We ran DFT (PBE) on CsTlBr₃ (cesium thallium bromide) (space group No. 221) and found that its density is 4.740 g/cm³, its mean distance to the nearest neighbour is 3.177 Å, its lattice constant a is 5.869 Å and its mean distance from the Br site to its 2 nearest neighbours is 2.934 Å. We ran DFT-LDA on NbW₂MoSe₈ (niobium tungsten molybdenum selenide) (space group No. 25) (remark: doubtful) and found that its density of states within about 0.4 eV of the Fermi level is 0.262 states/eV per atom. When ordered W₀.₅Mo₀.₅O₃ (space group No. 11) (-3% uniaxial strain parallel to [001]) is calculated with DFT (PBE), the energy relative to the unstrained cell is 5.834 meV/atom and the uniaxial stress, positive in tension is -4.133 GPa. When BiFeTa2O8 (space group Cm) (+2% uniaxial strain along [010], other dimensions held) is calculated with DFT (PBEsol), the mean distance to the nearest neighbour is 1.994 Å, the shortest distance from O to its first shell of neighbours is 1.909 Å and the longest distance from O to its first shell of neighbours is 2.447 Å. When CaSnO₃ (calcium tin oxide) (space group No. 148) (-0.5% uniaxial strain parallel to [0001]) is calculated with DFT (PBEsol), the lowest optical phonon at the zone centre (negative if imaginary) is 152.3 cm⁻¹, the mean electronic relative permittivity is 3.893, the long-wavelength refractive index (mean over directions) is 1.973 and the birefringence (extraordinary less ordinary index) is -0.095. When the Nb-Cu compound NbCu (space group No. 194) is calculated with DFT (PBE), the elastic constant C33 is 215.5 GPa, the elastic constant C44 is 63.06 GPa, the Drude plasma energy (mean over directions) is 2.787 eV, the Drude plasma energy (in the basal plane) is 2.901 eV, the resistivity times mean free path, ρλ (mean over directions) is 23.65 10⁻¹⁶ Ω m² and the resistivity times mean free path, ρλ (in the basal plane) is 22.61 10⁻¹⁶ Ω m². When Cd3Hg3S5Se (space group P3m1) (-3% biaxial strain in the (0001) plane) is calculated with r2SCAN meta-GGA, the lattice constant a is 4.087 Å, the lattice constant c is 21.18 Å, the density is 6.386 g/cm³, the mean distance to the nearest neighbour is 2.541 Å, the shortest distance from S to its first shell of neighbours is 2.525 Å and the longest distance from S to its first shell of neighbours is 2.554 Å. When CuAuO₂ (copper gold oxide) (space group No. 166) (under 4 GPa) is calculated with DFT (PBE), the change in volume is -2.858 %. When TiMoN₂ (titanium molybdenum nitride) (space group No. 164) is calculated with PET-OMat-S (machine-learned potential), the formation energy is -1.01 eV per atom. When InBSb₂ (space group No. 156) is calculated with PET-OMat-S (machine-learned potential), the lowest optical phonon at the zone centre (negative if imaginary) is 21.82 cm⁻¹. When Pb3TiZr2O9 (space group Cmmm) (at 3 GPa) is calculated with r2SCAN meta-GGA (remark: doubtful), the mean electron effective mass is 0.75 electron masses. When 4H-SiC (-1% uniaxial strain parallel to [112̄0]) is calculated with GFN1-xTB (tight binding) (remark: without LO-TO splitting), the highest zone-center phonon frequency is 762 cm⁻¹. In the lab, unstrained SiC (3C (zinc blende), F-43m) shows a highest zone-centre phonon of 797.5 cm⁻¹ (292 K, FTIR reflectance).